At the PBEsol level, FeCo4Sn5 (P4/mmm) (on the lattice of FeCo4Ga5) shows an optical reflectivity at a wavelength of 589 nm of 43.67 %, an index of refraction at 589 nm of 2.673, an extinction coefficient at 589 nm of 2.343, an index of refraction at 193 nm of 3.446 and an extinction coefficient at 193 nm of 1.870.
At the revTPSS level, K2PdSe2 (Cmc21) shows a CBM effective mass of 0.64 m_e.
At the HSE06 level, an ultrathin sheet of TiSn3Se8 (+1.5% uniaxial strain in its plane, at right angles to a shortest lattice vector, other dimensions held) shows a VBM depth below vacuum of 6.27 eV.
At the r²SCAN level, Sn2Pb2SSe3 (P3m1) (at 3 GPa) shows a mean atomic volume of 31.9 Å³ per atom.
According to PBEsol+SOC, Ti3Cu4 (I4/mmm) (+1.2% biaxial strain in the (001) plane) has a density of states within about 0.2 eV of the Fermi energy of 0.530 states/eV per atom, a largest atomic spin magnetic moment of 0.277 μB and a max. abs. orbital moment on a single atom of 0.003 μB. Measurements on unstrained Ti3Cu4 (I4/mmm) find an ordered moment of 0.17 μB (single crystal, for Ti, 5 K, single-crystal neutron diffraction).
According to HSE06, In7Te (Fm-3m) (-0.75% uniaxial strain along [110]) has a computed VBM–CBM gap of 0.00 eV.
According to HSE06, MgCdHgS3 (C2221) has a computed VBM–CBM gap of 2.11 eV.
At the AM05 level, Cd6S2SeTe3 (Cm) (-2% biaxial strain in the (001) plane) shows a mean atomic volume of 30.1 Å³ per atom.
At the r²SCAN level, Ti4TaC5 (I4/m) shows a mean atomic volume of 10.3 Å³ per atom.
At the r²SCAN level, Cu2In3Bi2 (C2/m) shows an E_f of 0.09 eV per atom.
According to r²SCAN, GeHgS2 (P3m1) has a mass density of 5.895 g/cm^3, an average distance from each atom to its closest neighbor of 2.659 angstrom, an a of 3.412 angstrom, a c of 9.424 angstrom and a mean distance between the germanium site and the 6 closest atoms of 2.409 angstrom.
At the PBEsol level, Lu2Pt (Pnma) shows a mean atomic volume of 22.5 Å³ per atom.
According to r²SCAN, Ag2Ga2STe3 (P1) (P1 order with 58% unlike pairs) has a mean atomic volume of 28.3 Å³ per atom.
According to HSE06, Zr3NbMg2C2 (P3m1) has a density of states within about 0.2 eV of the Fermi energy of 0.572 states/eV per atom, a VRH shear modulus G of 51.41 GPa, a VRH-averaged elastic modulus E of 132.3 GPa, an elastic modulus C11 of 239.0 GPa, an elastic modulus C12 of 75.17 GPa and an elastic modulus C13 of 33.87 GPa.
At the r²SCAN level, La4IrO7 (C2/m) (at 6 GPa) shows an a of 13.47 angstrom, a cell length b of 3.918 angstrom, a c of 9.274 angstrom, a mass density of 8.023 g/cm^3, an average distance from each atom to its closest neighbor of 2.201 angstrom and a shortest center-to-vertex distance in the O coordination polyhedron of 1.959 angstrom.
At the HSE06 level, HfNb3Co8Al4 (Pm-3m) shows a computed VBM–CBM gap of 0.00 eV.
According to r²SCAN, ScGa2AlN4 (Pm) (at 6 GPa) has a maximum first-shell Ga–neighbour separation r_max of 1.985 angstrom and a dilatation ΔV/V of -3.054 %.
According to r²SCAN, Ba2AgAu4Sb3 (P-4m2) (+2.25% uniaxial strain along [110], other dimensions held) has a computed VBM–CBM gap of 0.00 eV.
At the PET-OMat-S (machine-learned potential) level, Os4Ni5 (I4/mmm) shows a bulk modulus B0 of 265 GPa.
According to rMGGAC, MnPd2 (Fmmm) has a total magnetic moment per atom of 0.00 μ_B/atom.
At the HISS level, C10H6B2F4N4 (C2/m) (at 4 GPa) (remark: doubtful) shows a direction-averaged hole mass mh (harmonic mean) of 4.321 m_e.
According to PBEsol, Fe3Pt2Ni3 (R3m) has a mean atomic volume of 12.2 Å³ per atom.
At the PBEsol level, MnRhGa (Pnma) (remark: not the ground state) shows a longitudinal sound velocity vl (polycrystalline) of 4.966 km/s, a transverse sound velocity vt of the polycrystalline aggregate of 2.582 km/s and an elastic Debye temperature θD of 363.3 K.
At the OFR2 level, LiCuVF6 (P312) (remark: doubtful: it includes the strain energy of another functional's geometry) shows an E_f of -2.51 eV per atom.